Computed values

Formula	Symmetry	Method	Remark	Result	experiment
BiCuO$_2$	P2$_1$/m	HSE06	-	calculated smallest valence-to-conduction band separation at the same k-point 2.17 eV; calculated band gap with SOC 1.71 eV	-
Sm$_2$MnRhO$_6$	P2$_1$/c	HSE06	4f levels left out	calculated smallest valence-to-conduction band separation at the same k-point 2.13 eV	-
spinel MgRh$_2$O$_4$	-	HSE06	-	calculated smallest valence-to-conduction band separation at the same k-point 3.14 eV; crystal density 6.34 g/cm3; E$_{hull}$ (compound itself excluded from the hull) -64 meV per atom	-
RbAgZrS$_3$	Cmc2$_1$	HSE06	-	calculated smallest valence-to-conduction band separation at the same k-point 2.22 eV; calculated band gap with SOC 2.21 eV	-
CuSbSe	Pnma	HSE06	-	calculated smallest valence-to-conduction band separation at the same k-point 0.57 eV; calculated band gap with SOC 0.35 eV	-
Zn$_2$O(SO$_4$)	C2/m	HSE06	-	calculated smallest valence-to-conduction band separation at the same k-point 5.48 eV	-
RbSb$_2$Se$_4$	P$\bar{1}$	HSE06	-	calculated smallest valence-to-conduction band separation at the same k-point 1.98 eV	-
Mg$_2$ZnTe$_3$	Cmc2$_1$	HSE06	-	calculated smallest valence-to-conduction band separation at the same k-point 3.03 eV	-
Li$_2$Co$_3$NbO$_8$	P4$_3$32	HSE06	-	calculated smallest valence-to-conduction band separation at the same k-point 3.93 eV	-
ilmenite NaBiO3	R-3	HSE06	-	calculated smallest valence-to-conduction band separation at the same k-point 2.87 eV; calculated band gap with SOC 2.81 eV; crystal density 6.47 g/cm3; E$_{hull}$ (compound itself excluded from the hull) -7 meV per atom	band gap 2.6 eV, density 6.5 g/cm³ (given as relative density)
Na$_4$HgSe$_3$	Cc	HSE06	-	calculated smallest valence-to-conduction band separation at the same k-point 2.13 eV; calculated band gap with SOC 2.08 eV	-
SrLa2Se4	I-42d	HSE06	-	calculated smallest valence-to-conduction band separation at the same k-point 2.66 eV; calculated band gap with SOC 2.50 eV	-
Li3PS4	I-42m	HSE06	-	calculated smallest valence-to-conduction band separation at the same k-point 4.05 eV	-
BVO (BiVO$_4$)	Pbcn	HSE06	-	calculated smallest valence-to-conduction band separation at the same k-point 3.73 eV	-
As16S17	P1	HSE06	-	calculated smallest valence-to-conduction band separation at the same k-point 3.02 eV; crystal density 2.54 g/cm3; E$_{hull}$ (compound itself excluded from the hull) 14 meV per atom	-
InGaS$_3$	Cmc2$_1$	HSE06	-	calculated smallest valence-to-conduction band separation at the same k-point 2.74 eV; calculated band gap with SOC 2.59 eV	InGaS3 (P61): band gap 2.73 eV (imaging spectroscopic ellipsometry)
Pt2SeS	P-4m2	HSE06	-	calculated smallest valence-to-conduction band separation at the same k-point 1.48 eV; calculated band gap with SOC 1.39 eV	-
MgInCrO4	Imma	r2SCANh	-	calculated smallest valence-to-conduction band separation at the same k-point 3.89 eV; calculated band gap with SOC 3.89 eV; crystal density 5.27 g/cm3; E$_{hull}$ (compound itself excluded from the hull) 65 meV per atom	-
Sr$_2$ZnO$_3$	Cmc2$_1$	HSE06	-	calculated smallest valence-to-conduction band separation at the same k-point 3.73 eV; calculated band gap with SOC 3.73 eV; crystal density 4.65 g/cm3; E$_{hull}$ (compound itself excluded from the hull) 73 meV per atom	-
NaSmTe$_2$	R$\bar{3}$m	HSE06	4f levels left out	calculated smallest valence-to-conduction band separation at the same k-point 2.85 eV; calculated band gap with SOC 1.49 eV	-
ScInS3	Cmc21	r2SCAN+rVV10	-	calculated smallest valence-to-conduction band separation at the same k-point 2.07 eV	-
neodymium orthoferrite (NdFeO$_3$)	Pnma	r2SCAN+U+rVV10	4f levels left out	calculated smallest valence-to-conduction band separation at the same k-point 2.69 eV	optical gap 2.06 eV (orthorhombic)
ZnInAsTe	R3m	HSE06	-	calculated smallest valence-to-conduction band separation at the same k-point 1.02 eV	-
monocalcium aluminate (CaAl$_2$O$_4$)	P4$_1$22	HSE06	-	calculated smallest valence-to-conduction band separation at the same k-point 6.16 eV	-